A sheet of SnGeSe2 (space group Pmc21) (3 layers) was studied in LDA (remark: doubtful), where its ionization energy equals 5.02 eV.

Within HSE06@PBE, a B1 HRb(110) slab (slab thickness = 8.4 Å) is found to have an ionization energy of 3.88 eV.

A two-dimensional crystal of HSi₃ (F-terminated in place of the outermost H) was studied in HSE06, where its ionization energy equals 7.30 eV.

The (010) surface of AlB3N3P (space group Cm) (4.2 Å film) was studied in vdW-DF-C09, where its ionization energy equals 5.36 eV.

Within PBEsol, the (11-20) surface of InAlAsSb (space group R3m) (4.3 Å film) is found to have an ionization energy of 5.22 eV.

The (001) surface of rock-salt RbCl (space group Fm-3m) (6.7 Å film) was studied in MS2, where its ionization energy equals 6.18 eV.

A sheet of InGaSe2 (space group P63mc) (3 layers) was studied in HSE06@PBE (remark: doubtful), where its ionization energy equals 5.53 eV.

a trigonal HgSeTe₂Zn₂(112̄0) slab (space group P3m1) (slab thickness = 8.6 Å) was studied in PBE, where its ionization energy equals 5.13 eV.

Within LDA, a two-dimensional crystal of rhombohedral BiI₃ (1 monolayer) is found to have an ionization energy of 6.71 eV. Experiment gives BiI3 (R-3) an ionisation energy of 6 eV (film, ultraviolet photoelectron spectroscopy).

Within HSE06@PBE, a two-dimensional crystal of monoclinic As₂Se₃ (space group P2₁/c) (1 monolayer) is found to have an ionization energy of 5.69 eV.

A two-dimensional crystal of hexagonal InTe (space group P6₃/mmc) (1 monolayer) was studied in PBE+D3, where its ionization energy equals 5.42 eV.

Within PW91, the (001) surface of rock-salt MgS (space group Fm-3m) (15.7 Å film) is found to have an ionization energy of 5.56 eV.